Calculated properties

1. AlSiTe (space group R-3m): r2SCAN+rVV10 (remark: doubtful: two programs disagree under rev-vdW-DF2) lattice constant c 35.39 Å
2. Y2Ru3Pt (space group R-3m): SevenNet-0 (machine-learned potential) shear modulus (Hill average) 25.34 GPa, Young's modulus (Hill average) 72.64 GPa, elastic constant C11 225.6 GPa, elastic constant C12 175.7 GPa, elastic constant C13 146.5 GPa, elastic constant C33 249.1 GPa
3. AsCs2Rb (space group Fm-3m): r2SCANh volume 42.0 Å³/atom
4. O8P2SrTa (space group C2/m), biaxially strained by +2% in the (001) plane, cell otherwise fixed: PBEsol (remark: without LO-TO splitting) highest zone-center phonon frequency 1160 cm-1
5. AlSiSr (space group Cmcm): optB86b-vdW formation energy -0.32 eV/atom
6. GaInN2 (space group Cm): evGW0@PBEsol computed smallest direct gap 1.290 eV; vs measured: In0.5Ga0.5N (alloy, wurtzite, P63mc): band gap 1.75 eV (film, 295 K, optical absorption)
7. Al2Ca2S5 (space group Ima2): HSE06 mean electron effective mass 0.42 m_e
8. Al4As4GaSb (space group Imm2), at 6 gigapascals: PET-OMAD-S (machine-learned potential) volume 22.1 Å³/atom
9. AsIn2Sc4Te (space group Cmmm): optB88-vdW (remark: doubtful: it includes the strain energy of another functional's geometry) formation energy -0.70 eV/atom
10. Br3FrMn (space group P63/mmc): DD-PBE0 (remark: not the ground state) computed band gap 5.14 eV
11. La2MgSr (space group Fm-3m): MACE-MPA-0 (machine-learned potential) volume 36.2 Å³/atom
12. TiPtPd2 (space group Cmcm): SevenNet-0 (machine-learned potential) (remark: without LO-TO splitting) highest zone-center phonon frequency 197 cm-1
13. Ca2N4SnZr (space group P2/m), at 4 gigapascals: HSE06 lattice constant a 5.683 Å, lattice constant b 3.262 Å, lattice constant c 5.878 Å, density 5.602 g/cm³, mean distance to the nearest neighbour 2.275 Å, shortest distance from Ca to its first shell of neighbours 2.428 Å
14. InPbTe (space group R-3m): r2SCAN+rVV10 volume 37.6 Å³/atom
15. ScTi3N4 (space group Cmmm): LDA volume 9.4 Å³/atom
16. B5P3Sb2 (space group R3m), biaxially strained by +3% in the (0001) plane, cell otherwise fixed: PBEsol (remark: without LO-TO splitting) highest zone-center phonon frequency 764 cm-1